Relaxed structures from a DFT study of Li on Si's site in GeSi (F-43m)

They can include metastable forms and reference structures, such as a clean host or a free molecule. Learned potentials proposed many of the starting structures, and made any amorphous part.

A periodic cell (Ge27LiSi26, charge -1), relaxed in HSE06:
54
Lattice="-8.3202 0 8.3202 0 8.3202 8.3202 -8.3202 8.3202 0" pbc="T T T"
Ge -8.321 5.548 2.778
Ge -0.13 2.925 2.912
Si -4.169 4.154 4.147
Si -6.887 6.966 4.102
Si -9.7 9.654 4.158
Ge -2.773 2.774 5.545
Ge -5.559 5.571 5.504
Ge -8.296 8.283 5.542
Ge -5.522 11.048 5.528
Ge -8.311 13.893 5.586
Si -6.937 4.173 6.888
Si -9.71 6.917 6.929
Si -4.148 6.919 6.917
Si -12.479 9.653 6.937
Si -6.926 9.695 6.927
Si -9.694 12.468 6.943
Ge -5.406 2.924 8.186
Ge -13.861 5.547 8.316
Ge -8.32 5.527 8.317
Ge -11.094 8.285 8.344
Ge -5.54 8.296 8.316
Ge -2.75 11.046 8.3
Ge -8.309 11.071 8.327
Ge -11.051 13.894 8.326
Ge -16.501 8.423 8.45
Si -9.748 4.173 9.697
Si -6.929 6.912 9.707
Si -12.537 6.967 9.748
Si -9.708 9.696 9.712
Si -4.153 9.695 9.704
Li -15.259 10.006 9.699
Si -12.428 12.495 9.716
Si -6.933 12.484 9.706
Si -9.649 15.282 9.662
Ge -14.005 8.43 10.956
Ge -11.133 5.573 11.077
Ge -8.32 8.295 11.097
Ge -11.11 11.047 11.117
Ge -5.552 11.074 11.085
Ge -13.86 13.846 11.098
Ge -11.084 16.605 11.071
Si -12.525 9.6 12.434
Si -9.72 6.92 12.49
Si -6.933 9.695 12.483
Si -9.696 12.449 12.475
Si -15.244 12.495 12.531
Si -12.47 15.236 12.486
Ge -11.093 8.342 13.865
Ge -8.335 11.046 13.887
Ge -11.088 13.826 13.867
Ge -13.885 16.604 13.872
Si -9.658 9.599 15.298
Si -12.481 12.451 15.26
Si -15.295 15.28 15.306

A periodic cell (Ge27LiSi26, charge +1, net moment 2 μB), relaxed in HSE06 with forces of up to 0.11 eV/Å left:
54
Lattice="-8.3202 0 8.3202 0 8.3202 8.3202 -8.3202 8.3202 0" pbc="T T T"
Ge -2.774 5.54 2.788
Ge -5.429 8.208 2.902
Si -4.172 4.146 4.146
Si -9.686 9.665 4.136
Si -6.959 6.915 4.173
Ge -2.773 2.79 5.543
Ge -0.018 5.542 5.546
Ge -5.531 5.55 5.536
Ge -8.318 8.316 5.562
Ge -5.546 11.088 5.558
Si -6.958 4.177 6.913
Si -9.717 6.934 6.93
Si -4.16 6.939 6.929
Si -6.928 9.704 6.939
Si -9.696 12.464 6.943
Si -12.501 9.664 6.952
Ge -0.11 8.227 8.218
Ge -5.486 2.9 8.255
Ge -8.325 5.561 8.317
Ge -2.766 5.551 8.298
Ge -11.083 8.316 8.332
Ge -5.548 8.311 8.32
Ge -8.316 11.076 8.327
Ge -2.784 11.085 8.319
Ge -5.556 13.849 8.326
Li -15.188 9.524 9.647
Si -9.711 4.16 9.685
Si -12.469 6.911 9.688
Si -6.933 6.932 9.706
Si -9.702 9.705 9.716
Si -4.166 9.702 9.7
Si -12.465 12.496 9.732
Si -6.936 12.467 9.709
Si -9.72 15.236 9.728
Ge -8.342 2.842 11.113
Ge -5.545 5.561 11.1
Ge -8.321 8.308 11.093
Ge -2.79 8.314 11.089
Ge -11.085 11.086 11.096
Ge -5.554 11.075 11.088
Ge -8.319 13.849 11.09
Si -9.71 6.936 12.482
Si -12.463 9.718 12.501
Si -6.943 9.703 12.474
Si -15.236 12.48 12.484
Si -9.711 12.483 12.484
Si -12.478 15.253 12.491
Ge -11.091 8.321 13.868
Ge -5.56 8.315 13.856
Ge -8.322 11.086 13.857
Ge -11.098 13.861 13.87
Si -9.723 9.717 15.239
Si -15.241 15.232 15.244
Si -12.481 12.481 15.256

A periodic cell (Ge27LiSi26, charge +1), relaxed in HSE06 with forces of up to 0.11 eV/Å left:
54
Lattice="-8.3202 0 8.3202 0 8.3202 8.3202 -8.3202 8.3202 0" pbc="T T T"
Ge -0.07 2.864 2.846
Ge -8.309 5.54 2.77
Ge -2.778 5.539 2.779
Ge -5.442 8.252 2.892
Si -4.169 4.146 4.15
Si -6.931 6.926 4.162
Si -9.693 9.652 4.151
Ge -2.772 2.784 5.544
Ge -5.537 5.544 5.539
Ge -0.01 5.538 5.546
Ge -2.775 8.307 5.545
Ge -8.309 8.303 5.56
Ge -5.537 11.079 5.559
Si -6.968 4.168 6.914
Si -9.714 6.93 6.931
Si -4.164 6.931 6.935
Si -12.49 9.651 6.945
Si -6.93 9.703 6.936
Si -9.696 12.463 6.942
Ge -5.442 2.916 8.213
Ge -0.119 8.253 8.205
Ge -2.761 5.548 8.307
Ge -8.324 5.554 8.32
Ge -11.084 8.305 8.337
Ge -5.548 8.312 8.321
Ge -8.316 11.075 8.325
Ge -2.786 11.081 8.311
Ge -5.556 13.861 8.329
Si -9.713 4.152 9.677
Si -12.486 6.927 9.709
Si -6.934 6.933 9.706
Li -15.2 9.526 9.655
Si -9.704 9.704 9.712
Si -4.163 9.705 9.702
Si -12.462 12.485 9.746
Si -6.935 12.47 9.706
Si -9.705 15.248 9.718
Ge -5.547 5.557 11.097
Ge -8.321 8.31 11.093
Ge -2.786 8.31 11.084
Ge -11.081 11.077 11.106
Ge -5.552 11.078 11.088
Si -9.707 6.927 12.476
Si -12.462 9.706 12.501
Si -6.939 9.704 12.475
Si -15.224 12.473 12.488
Si -9.704 12.488 12.478
Si -12.479 15.253 12.487
Ge -5.564 8.308 13.857
Ge -8.329 11.079 13.854
Ge -11.096 13.859 13.867
Si -9.732 9.71 15.23
Si -12.485 12.489 15.258
Si -15.258 15.242 15.253

A periodic cell (Ge27LiSi26, charge +1), relaxed in DD-RSH-CAM:
54
Lattice="-8.3202 0 8.3202 0 8.3202 8.3202 -8.3202 8.3202 0" pbc="T T T"
Ge -5.686 8.298 2.642
Ge -2.808 5.588 2.792
Ge -0.284 2.99 2.966
Si -4.179 4.157 4.14
Si -6.938 6.925 4.118
Si -9.744 9.631 4.189
Ge -5.529 5.587 5.512
Ge -5.525 11.017 5.52
Ge -2.767 2.824 5.55
Ge 0 5.609 5.61
Ge -8.301 8.285 5.555
Si -6.992 4.199 6.855
Si -9.729 6.914 6.915
Si -4.144 6.936 6.932
Si -12.45 9.633 6.894
Si -6.932 9.691 6.931
Si -9.676 12.48 6.962
Ge -5.359 2.992 8.028
Ge -8.323 5.56 8.318
Ge -2.709 5.608 8.316
Ge -11.088 8.287 8.341
Ge -5.543 8.304 8.317
Ge -2.768 11.034 8.288
Ge -8.308 11.063 8.332
Ge -5.531 13.822 8.307
Ge -16.389 8.478 8.565
Si -9.78 4.193 9.648
Si -12.525 6.928 9.701
Si -6.935 6.931 9.705
Si -9.709 9.692 9.709
Si -4.162 9.697 9.703
Si -12.444 12.467 9.723
Si -6.934 12.471 9.706
Si -9.607 15.308 9.73
Li -14.849 10.404 10.098
Ge -5.563 5.525 11.076
Ge -8.323 8.305 11.097
Ge -2.793 8.283 11.075
Ge -11.123 11.014 11.116
Ge -5.555 11.07 11.084
Ge -8.333 13.82 11.111
Si -12.536 9.563 12.426
Si -9.707 6.936 12.497
Si -6.936 9.697 12.478
Si -9.727 12.429 12.475
Si -15.239 12.471 12.52
Si -12.482 15.213 12.476
Ge -5.563 8.282 13.845
Ge -11.053 8.338 13.908
Ge -8.351 11.036 13.871
Ge -11.102 13.817 13.86
Si -12.486 12.429 15.235
Si -9.599 9.611 15.359
Si -15.233 15.308 15.351

A periodic cell (Ge27LiSi26, net moment 1 μB), relaxed in DD-RSH-CAM:
54
Lattice="-8.3202 0 8.3202 0 8.3202 8.3202 -8.3202 8.3202 0" pbc="T T T"
Ge -5.523 5.524 0.002
Ge -8.315 5.525 2.796
Ge -2.81 5.579 2.768
Ge -0.173 2.947 2.959
Si -4.171 4.156 4.147
Si -6.893 6.961 4.096
Si -9.709 9.635 4.181
Ge -5.549 5.58 5.508
Ge -5.511 11.029 5.537
Ge -2.766 2.798 5.551
Ge -8.287 8.274 5.552
Ge -8.309 13.895 5.588
Si -6.948 4.168 6.885
Si -9.705 6.91 6.934
Si -4.141 6.92 6.921
Si -12.456 9.635 6.928
Si -6.923 9.687 6.937
Si -9.679 12.47 6.957
Ge -5.355 2.955 8.135
Ge -8.31 5.531 8.327
Ge -5.533 8.292 8.319
Ge -2.749 11.034 8.303
Ge -8.3 11.066 8.337
Ge -11.047 13.897 8.326
Ge -11.086 8.276 8.354
Ge -16.498 8.391 8.454
Si -9.747 4.165 9.688
Si -6.926 6.919 9.713
Si -12.544 6.963 9.743
Si -9.699 9.688 9.715
Si -4.151 9.687 9.709
Li -15.263 10.083 9.684
Si -12.423 12.478 9.742
Si -6.925 12.478 9.713
Si -9.638 15.267 9.7
Ge -14.029 8.424 10.935
Ge -8.319 8.293 11.106
Ge -11.1 11.027 11.128
Ge -5.546 11.067 11.089
Ge -13.861 13.851 11.097
Ge -11.087 16.599 11.079
Si -12.538 9.587 12.421
Si -9.716 6.917 12.496
Si -6.926 9.688 12.486
Si -9.697 12.436 12.487
Si -15.219 12.479 12.535
Si -12.463 15.224 12.494
Ge -11.091 8.339 13.865
Ge -8.334 11.032 13.888
Ge -11.082 13.82 13.875
Ge -13.878 16.598 13.87
Si -9.649 9.596 15.309
Si -12.472 12.437 15.26
Si -15.26 15.264 15.318

A periodic cell (Ge27LiSi26, charge -2, net moment 1 μB), relaxed in DD-RSH-CAM:
54
Lattice="-8.3202 0 8.3202 0 8.3202 8.3202 -8.3202 8.3202 0" pbc="T T T"
Ge -0.039 2.824 2.827
Ge -8.325 5.55 2.787
Si -6.88 6.976 4.097
Si -4.165 4.175 4.153
Si -9.698 9.702 4.158
Ge -2.772 2.772 5.544
Ge -5.571 5.577 5.513
Ge -8.306 8.287 5.528
Ge -8.323 2.735 5.595
Si -6.894 4.163 6.918
Si -9.702 6.916 6.935
Si -4.144 6.935 6.911
Si -12.477 9.702 6.939
Si -6.929 9.702 6.917
Si -9.7 12.491 6.937
Ge -11.044 2.736 8.311
Ge -5.482 2.826 8.28
Ge -13.851 5.55 8.311
Ge -8.314 5.511 8.323
Ge -11.106 8.288 8.332
Ge -5.54 8.308 8.316
Ge -8.314 11.08 8.322
Ge -11.067 13.895 8.336
Ge -16.497 8.392 8.46
Si -9.722 4.165 9.74
Si -6.929 6.92 9.708
Si -9.718 9.703 9.709
Si -4.141 9.701 9.706
Li -15.29 9.954 9.663
Si -12.45 12.489 9.687
Si -6.93 12.492 9.707
Si -9.656 15.278 9.662
Si -12.539 6.976 9.755
Ge -14.034 8.438 10.922
Ge -11.125 5.579 11.067
Ge -8.32 8.307 11.099
Ge -11.126 11.059 11.112
Ge -5.546 11.078 11.091
Ge -13.86 13.84 11.098
Ge -11.071 16.61 11.085
Si -12.545 9.6 12.412
Si -9.725 6.935 12.494
Si -6.93 9.7 12.498
Si -9.69 12.437 12.48
Si -15.274 12.487 12.502
Si -12.47 15.238 12.489
Ge -13.848 11.059 13.828
Ge -11.098 8.368 13.859
Ge -11.086 13.821 13.871
Ge -16.62 13.892 13.889
Ge -13.872 16.609 13.889
Si -9.646 9.594 15.311
Si -12.479 12.437 15.264
Si -15.298 15.276 15.301

A periodic cell (Ge27LiSi26, charge -3), relaxed in DD-RSH-CAM:
54
Lattice="-8.3202 0 8.3202 0 8.3202 8.3202 -8.3202 8.3202 0" pbc="T T T"
Ge -5.541 2.769 2.776
Ge -8.329 5.556 2.792
Ge -11.07 8.295 2.784
Ge -8.327 11.034 2.795
Si -6.881 6.989 4.1
Si -4.161 4.199 4.157
Si -9.719 9.741 4.177
Ge -2.772 2.777 5.543
Ge -5.587 5.58 5.521
Ge -8.324 8.292 5.524
Ge -8.307 2.748 5.61
Ge -13.855 8.294 5.572
Si -9.688 6.901 6.946
Si -4.144 6.943 6.909
Si -12.456 9.741 6.918
Si -6.934 9.705 6.911
Si -9.703 12.514 6.932
Si -6.847 4.142 6.95
Ge -11.033 2.749 8.327
Ge -8.303 5.481 8.335
Ge -13.847 5.554 8.308
Ge -11.107 8.292 8.313
Ge -5.541 8.314 8.316
Ge -13.829 11.037 8.317
Ge -8.319 11.09 8.316
Ge -11.073 13.899 8.348
Ge -16.492 8.391 8.47
Si -12.476 12.476 9.642
Si -6.928 6.918 9.708
Si -9.722 9.706 9.706
Si -4.138 9.704 9.71
Li -15.29 9.965 9.662
Si -6.931 12.499 9.708
Si -9.662 15.29 9.665
Si -9.695 4.147 9.786
Si -12.535 6.99 9.752
Ge -14.045 8.442 10.908
Ge -11.118 5.583 11.053
Ge -8.319 8.312 11.098
Ge -11.14 11.072 11.096
Ge -13.871 13.811 11.088
Si -12.553 9.61 12.403
Si -9.727 6.943 12.495
Si -6.926 9.704 12.502
Si -9.689 12.429 12.48
Si -15.32 12.469 12.473
Si -12.482 15.224 12.478
Ge -13.864 11.072 13.813
Ge -11.099 8.381 13.859
Ge -11.085 13.819 13.872
Ge -16.606 13.896 13.882
Si -9.641 9.605 15.319
Si -12.48 12.43 15.263
Si -15.295 15.29 15.299

A periodic cell (Ge27LiSi26, charge -1, net moment 2 μB), relaxed in DD-RSH-CAM:
54
Lattice="-8.3202 0 8.3202 0 8.3202 8.3202 -8.3202 8.3202 0" pbc="T T T"
Ge -8.321 5.538 2.79
Ge -0.128 2.877 2.902
Si -6.893 6.974 4.096
Si -4.165 4.17 4.151
Si -9.724 9.672 4.185
Ge -2.771 2.78 5.545
Ge -5.564 5.576 5.509
Ge -8.302 8.282 5.54
Ge -5.521 11.042 5.521
Si -6.929 4.168 6.898
Si -9.705 6.912 6.933
Si -4.151 6.925 6.92
Si -12.452 9.672 6.912
Si -6.931 9.697 6.925
Si -9.695 12.485 6.941
Ge -5.413 2.878 8.189
Ge -13.849 5.537 8.315
Ge -8.313 5.52 8.324
Ge -11.096 8.284 8.337
Ge -5.54 8.303 8.316
Ge -2.743 11.045 8.304
Ge -8.311 11.078 8.325
Ge -11.059 13.894 8.331
Ge -16.5 8.399 8.454
Si -9.74 4.169 9.706
Si -6.929 6.921 9.707
Si -12.543 6.976 9.742
Si -9.71 9.699 9.708
Si -4.15 9.698 9.708
Li -15.268 10.091 9.688
Si -12.441 12.482 9.714
Si -6.931 12.488 9.707
Si -9.646 15.281 9.686
Ge -14.031 8.427 10.929
Ge -11.129 5.579 11.074
Ge -8.319 8.303 11.098
Ge -11.116 11.042 11.117
Ge -5.547 11.08 11.089
Ge -13.865 13.84 11.093
Ge -11.085 16.606 11.083
Si -12.539 9.594 12.418
Si -9.716 6.926 12.488
Si -6.928 9.697 12.486
Si -9.697 12.439 12.479
Si -15.245 12.482 12.516
Si -12.472 15.229 12.485
Ge -11.096 8.337 13.862
Ge -8.331 11.045 13.895
Ge -11.087 13.821 13.869
Ge -16.624 13.893 13.896
Ge -13.874 16.605 13.873
Si -9.654 9.601 15.303
Si -12.479 12.44 15.258
Si -15.274 15.28 15.309

A periodic cell (Ge27LiSi26, charge +1, net moment 2 μB), relaxed in DD-RSH-CAM:
54
Lattice="-8.3202 0 8.3202 0 8.3202 8.3202 -8.3202 8.3202 0" pbc="T T T"
Ge -2.773 5.54 2.785
Ge -5.436 8.217 2.897
Si -4.171 4.146 4.147
Si -9.685 9.667 4.135
Si -6.959 6.918 4.17
Ge -2.772 2.786 5.543
Ge -0.015 5.541 5.546
Ge -5.533 5.551 5.535
Ge -8.318 8.316 5.561
Ge -5.547 11.089 5.557
Si -6.957 4.176 6.914
Si -9.717 6.934 6.931
Si -4.159 6.938 6.928
Si -6.927 9.703 6.938
Si -9.697 12.463 6.942
Si -12.502 9.667 6.953
Ge -0.103 8.236 8.226
Ge -5.491 2.894 8.259
Ge -8.326 5.559 8.317
Ge -2.766 5.55 8.3
Ge -11.085 8.316 8.332
Ge -5.548 8.31 8.32
Ge -8.316 11.075 8.326
Ge -2.783 11.086 8.32
Ge -5.556 13.85 8.327
Li -15.184 9.527 9.645
Si -9.707 4.156 9.688
Si -12.473 6.914 9.691
Si -6.933 6.93 9.706
Si -9.703 9.704 9.715
Si -4.165 9.702 9.7
Si -12.466 12.493 9.732
Si -6.936 12.466 9.708
Si -9.718 15.237 9.727
Ge -8.335 2.829 11.106
Ge -5.545 5.56 11.101
Ge -8.32 8.307 11.093
Ge -2.789 8.314 11.09
Ge -11.084 11.086 11.096
Ge -5.554 11.074 11.088
Ge -8.318 13.849 11.089
Si -9.711 6.935 12.482
Si -12.465 9.719 12.499
Si -6.942 9.703 12.475
Si -15.238 12.476 12.481
Si -9.711 12.483 12.485
Si -12.479 15.254 12.491
Ge -11.091 8.323 13.868
Ge -5.561 8.315 13.859
Ge -8.322 11.085 13.857
Ge -11.098 13.861 13.87
Si -9.721 9.716 15.241
Si -15.244 15.235 15.248
Si -12.481 12.482 15.256

A periodic cell (Ge27LiSi26, charge +1), relaxed in DD-RSH-CAM:
54
Lattice="-8.3202 0 8.3202 0 8.3202 8.3202 -8.3202 8.3202 0" pbc="T T T"
Ge -2.826 5.579 2.775
Ge -0.252 3.004 3.04
Si -4.177 4.143 4.143
Si -6.915 6.955 4.087
Si -9.725 9.614 4.2
Ge -2.77 2.801 5.547
Ge -5.544 5.577 5.498
Ge -2.793 8.309 5.525
Ge -5.513 11.016 5.544
Ge -8.289 8.264 5.564
Ge -8.331 13.882 5.576
Si -6.967 4.166 6.881
Si -9.706 6.893 6.935
Si -4.158 6.915 6.926
Si -12.44 9.614 6.911
Si -6.93 9.681 6.936
Si -9.681 12.456 6.957
Ge -5.277 3.009 8.059
Ge -8.304 5.531 8.335
Ge -5.538 8.294 8.32
Ge -2.759 11.021 8.303
Ge -8.305 11.055 8.333
Ge -5.525 13.816 8.32
Ge -11.056 13.886 8.306
Ge -16.555 8.322 8.396
Ge -11.079 8.266 8.35
Li -15.317 10.183 9.635
Si -9.755 4.163 9.669
Si -6.928 6.924 9.711
Si -12.558 6.959 9.718
Si -9.702 9.681 9.708
Si -4.154 9.681 9.711
Si -6.928 12.456 9.709
Si -9.651 15.241 9.731
Si -12.427 12.469 9.767
Ge -14.056 8.413 10.913
Ge -8.32 8.293 11.101
Ge -11.092 11.015 11.127
Ge -5.549 11.056 11.088
Ge -8.313 13.814 11.117
Ge -13.867 13.86 11.09
Ge -11.099 16.596 11.08
Si -12.557 9.59 12.401
Si -9.715 6.914 12.48
Si -6.927 9.68 12.482
Si -9.704 12.43 12.492
Si -15.194 12.474 12.534
Si -12.463 15.216 12.494
Ge -8.332 11.021 13.879
Ge -11.084 13.813 13.874
Ge -13.878 16.594 13.856
Si -9.672 9.599 15.286
Si -12.467 12.43 15.253
Si -15.236 15.237 15.3

A periodic cell (Ge27LiSi26, charge -1), relaxed in HSE06 with forces of up to 0.13 eV/Å left:
54
Lattice="-8.3202 0 8.3202 0 8.3202 8.3202 -8.3202 8.3202 0" pbc="T T T"
Ge -2.816 5.574 2.76
Ge -0.078 2.914 2.864
Si -4.168 4.152 4.149
Si -6.897 6.96 4.105
Si -9.677 9.671 4.137
Ge -2.772 2.778 5.545
Ge -5.557 5.576 5.502
Ge -8.302 8.293 5.54
Ge -5.532 11.056 5.53
Ge -8.313 13.892 5.585
Si -6.93 4.179 6.892
Si -9.707 6.921 6.931
Si -4.145 6.921 6.915
Si -6.928 9.694 6.931
Si -9.697 12.469 6.943
Si -12.5 9.669 6.96
Ge -5.446 2.923 8.23
Ge -8.318 5.534 8.319
Ge -11.097 8.292 8.338
Ge -5.538 8.297 8.315
Ge -8.312 11.074 8.325
Ge -2.747 11.051 8.312
Ge -11.051 13.896 8.325
Ge -16.513 8.397 8.441
Si -9.741 4.178 9.706
Si -6.93 6.919 9.71
Si -12.533 6.961 9.739
Si -9.706 9.695 9.709
Si -4.154 9.693 9.706
Li -15.268 9.915 9.677
Si -12.432 12.501 9.714
Si -6.93 12.477 9.706
Si -9.656 15.272 9.674
Ge -14.007 8.42 10.956
Ge -8.323 8.298 11.101
Ge -11.106 11.054 11.108
Ge -5.55 11.073 11.088
Ge -13.858 13.858 11.1
Ge -8.324 13.856 11.101
Ge -11.079 16.615 11.078
Si -12.529 9.616 12.431
Si -9.722 6.918 12.492
Si -6.93 9.692 12.485
Si -9.702 12.447 12.487
Si -15.248 12.501 12.523
Si -12.469 15.244 12.487
Ge -11.095 8.349 13.86
Ge -8.326 11.051 13.889
Ge -11.09 13.837 13.87
Ge -13.878 16.613 13.879
Si -9.659 9.609 15.297
Si -12.472 12.445 15.256
Si -15.287 15.269 15.299
Ge -13.857 13.857 16.632

A periodic cell (Ge27LiSi26, charge -1), relaxed in DD-RSH-CAM:
54
Lattice="-8.3202 0 8.3202 0 8.3202 8.3202 -8.3202 8.3202 0" pbc="T T T"
Ge -8.322 5.551 2.781
Ge -0.093 2.911 2.879
Si -4.169 4.159 4.146
Si -6.878 6.962 4.099
Si -9.69 9.668 4.149
Ge -2.772 2.778 5.545
Ge -5.561 5.57 5.512
Ge -8.292 8.284 5.532
Si -6.939 4.171 6.895
Si -9.71 6.928 6.928
Si -4.144 6.923 6.913
Si -12.488 9.666 6.947
Si -6.926 9.699 6.924
Si -9.693 12.476 6.943
Ge -5.434 2.917 8.217
Ge -8.322 5.535 8.317
Ge -13.857 5.55 8.316
Ge -11.104 8.285 8.348
Ge -5.535 8.302 8.312
Ge -8.309 11.074 8.329
Ge -11.061 13.889 8.329
Ge -16.507 8.407 8.446
Si -9.741 4.168 9.697
Si -6.929 6.924 9.706
Si -9.712 9.698 9.714
Si -4.146 9.698 9.702
Li -15.267 9.941 9.681
Si -12.437 12.493 9.723
Si -6.931 12.49 9.707
Si -9.651 15.274 9.658
Si -12.54 6.964 9.759
Ge -14.012 8.43 10.951
Ge -11.124 5.571 11.075
Ge -8.324 8.299 11.102
Ge -11.114 11.048 11.122
Ge -5.552 11.073 11.084
Ge -13.858 13.86 11.102
Ge -11.074 16.606 11.07
Si -12.532 9.597 12.425
Si -9.726 6.924 12.495
Si -6.935 9.698 12.49
Si -9.694 12.449 12.477
Si -15.237 12.49 12.523
Si -12.467 15.249 12.492
Ge -13.835 11.047 13.844
Ge -11.097 8.352 13.863
Ge -8.34 11.046 13.896
Ge -11.087 13.829 13.869
Ge -16.627 13.889 13.893
Ge -13.889 16.606 13.883
Si -9.656 9.593 15.301
Si -12.481 12.45 15.262
Si -15.301 15.27 15.305
Ge -11.062 11.046 16.614
